In the lab, Sc2CdS4 (Fd-3m) shows a band gap of 2.3 eV (spinel). When Sc2CdS4 thiospinel (on the r2SCAN structure) is calculated with G₀W₀@r2SCAN, the theoretical energy band gap is 2.46 eV.
When Gd2CuO4 in I4/mmm is calculated with LDA, the spin moment per Gd atom is 6.74 Bohr magnetons and the spin moment per Cu atom is 0.00 Bohr magnetons.
Measurements on NiCeC2 (Amm2) find a = 3.875, b = 4.548, c = 6.16 Å (orthorhombic NiCeC2-type, 300 K, Amm2 setting, powder XRD, on the paper's own axes). We ran r2SCANh on orthorhombic NiCeC2 in Amm2 and found that its lattice constant a is 3.905 Å, its b-axis lattice constant is 4.520 Å and its lattice parameter c is 6.085 Å.
We ran r2SCAN+rVV10 on cubic Cr23C6 in Fm-3m and found that its magnetic moment per atom is 0.06 μB/atom.
In the lab, CdSb (Pbca) shows a volume of 28.46 Å³/atom (diffraction). When orthorhombic CdSb in Pbca is calculated with LAK, the V/N is 32.1 A^3/atom.
When Fe3Al (Fm-3m) is measured, the C44 is 131.7 GPa (DO3). When Fe3Al in Fm-3m is calculated with PBEsol, the elastic modulus C33 is 242 GPa, the elastic modulus C44 is 158 GPa and the elastic modulus C66 is 158 GPa.
When A15 V3Ge in Pm-3n is calculated with LDA, the magnetic moment per atom is 0.00 μB/atom.
When Na3Li(SO4)2·6H2O (R3c) is measured, a = 8.44, c = 30.19 Å. We ran vdW-DF3-opt2 on rhombohedral Na3Li(SO4)2·6H2O in R3c and found that its lattice constant a is 8.381 Å and its lattice parameter c is 30.062 Å.
We ran r2SCANh on K3CdB5O10 in P21/c (on the r2SCAN structure) and found that its theoretical direct band gap is 5.44 eV.
As measured, FeDyO3 (Pnma) has a static permittivity of 24.2 (along b, 2 K, LCR meter at 27 kHz). When FeDyO3 orthoferrite is calculated with HSE06+D3, the ε_s is 23.4.
In the lab, PtMn (P4/mmm) shows a volume of 14.66 Å³/atom (diffraction). When CuAu-I-type PtMn is calculated with revPBE, the V/N is 14.9 A^3/atom.
As measured, CuH (P63mc) has a = 2.89, c = 4.61 Å (wurtzite, X-ray and neutron diffraction). We ran BEEF-vdW on wurtzite CuH and found that its lattice constant a is 2.887 Å and its lattice parameter c is 4.644 Å.
In experiments on Hg3Cs2S4 (Ibam), the band gap is 2.81 eV (direct). We ran HSE06 on orthorhombic Hg3Cs2S4 in Ibam and found that its theoretical energy band gap is 2.81 eV.
When rutile-type CrO2 is calculated with PBEsol, the longitudinal sound velocity is 9.14 km/s, the transverse sound velocity is 4.90 km/s and the Debye temperature θ_D is 760 K.
When zircon-type VNdO4 is calculated with r2SCANh (remark: the highest of several in any direction), the longitudinal-optical (LO) phonon frequency at the Brillouin zone center is 974 cm⁻¹.
When Ca2InNbO6 in P21/c is calculated with BLYP, the formation energy is -2.73 eV/atom.
When rhombohedral Cr2Ba3O8 in R-3m is calculated with HSEsol, the spin moment per Cr atom is 0.74 Bohr magnetons.
We ran SCAN on layered VLiO2 and found that its spin moment per V atom is 1.42 Bohr magnetons.
As measured, RuSe2 (Pa-3) has a formation enthalpy of -170.55 kJ/mol. When cubic RuSe2 in Pa-3 is calculated with PBE, the formation energy is -0.42 eV/atom.
We ran r2SCAN+D3 on D022 VNi3 in I4/mmm and found that its spin moment per V atom is 0.00 Bohr magnetons and its spin moment per Ni atom is 0.00 Bohr magnetons.
When B2 GaRu is calculated with PBE0, the spin moment per Ru atom is 0.00 Bohr magnetons.
When cubic perovskite TiSrO3 is calculated with HSE06 (remark: the highest polar mode's), the ν_TO(Γ) is 536 cm⁻¹.
We ran r2SCAN+rVV10 on tetragonal YNaTe4O10 in P42/nbc and found that its theoretical direct band gap is 3.74 eV.
When hexagonal MnCsBr3 in P63/mmc is calculated with SCAN, the isotropic modulus of rigidity is 6.98 GPa, the isotropic modulus of elasticity E is 18.3 GPa, the isotropic Poisson ratio ν is 0.310, the elastic modulus C11 is 29.7 GPa, the elastic modulus C12 is 10.3 GPa and the elastic modulus C13 is 5.7 GPa.